First-principles data

Sc6SiGeC2 (Fm-3m, #225), +1.6% biaxial strain in the (001) plane, other dimensions held by r2SCAN meta-GGA (remark: without LO-TO splitting) → highest-frequency Γ mode without LO–TO splitting 593 cm⁻¹
RbK5P2 (P3m1, #156), +1.5% biaxial strain in the (0001) plane, other dimensions held by r2SCAN meta-GGA (remark: without LO-TO splitting) → highest-frequency Γ mode without LO–TO splitting 173 cm⁻¹
Li2CdSiSe2STe (Cm, #8), +1.6% biaxial strain in the (001) plane by r2SCAN meta-GGA (remark: without LO-TO splitting) → highest-frequency Γ mode without LO–TO splitting 484 cm⁻¹
ScIr2Ga (Fm-3m, #225), +2% biaxial strain in the (110) plane, other dimensions held by HSE06 hybrid DFT (remark: without LO-TO splitting) → highest-frequency Γ mode without LO–TO splitting 287 cm⁻¹
LiYI4 (C2/m, #12) by HSE06+D3 (remark: without LO-TO splitting) → highest-frequency Γ mode without LO–TO splitting 233 cm⁻¹
AlNbO4 (P2/c, #13) by DFT-LDA (remark: without LO-TO splitting) → highest-frequency Γ mode without LO–TO splitting 839 cm⁻¹
TiPt4Al (Cmmm, #65), on the lattice of TiCu4Al by EAM (force field) (remark: without LO-TO splitting) → highest-frequency Γ mode without LO–TO splitting 307 cm⁻¹
VNb2C2 (R-3m, #166) by MACE-MPA-0 (machine-learned potential) (remark: without LO-TO splitting) → highest-frequency Γ mode without LO–TO splitting 643 cm⁻¹
Ta4N3 (I4/mmm), +1.6% uniaxial strain along [001] by DFT (PBEsol) (remark: without LO-TO splitting) → highest-frequency Γ mode without LO–TO splitting 598 cm⁻¹
ZnPbF6 (R-3, #148), +2% uniaxial strain along [1-100] by MACE-MPA-0 (machine-learned potential) (remark: without LO-TO splitting) → highest-frequency Γ mode without LO–TO splitting 499 cm⁻¹
MoSi2-type Ti2Pd (I4/mmm), +1.5% biaxial strain in the (110) plane by HSE06 hybrid DFT (remark: without LO-TO splitting) → highest-frequency Γ mode without LO–TO splitting 319 cm⁻¹
C2HgN2S2 (P2_1/c, #14), on the lattice of C2HgN2Se2 by rVV10 (remark: without LO-TO splitting) → highest-frequency Γ mode without LO–TO splitting 2106 cm⁻¹; vs measured: unstrained C2HgN2S2 (C2/m): highest zone-centre phonon 2112 cm⁻¹ (Raman spectroscopy)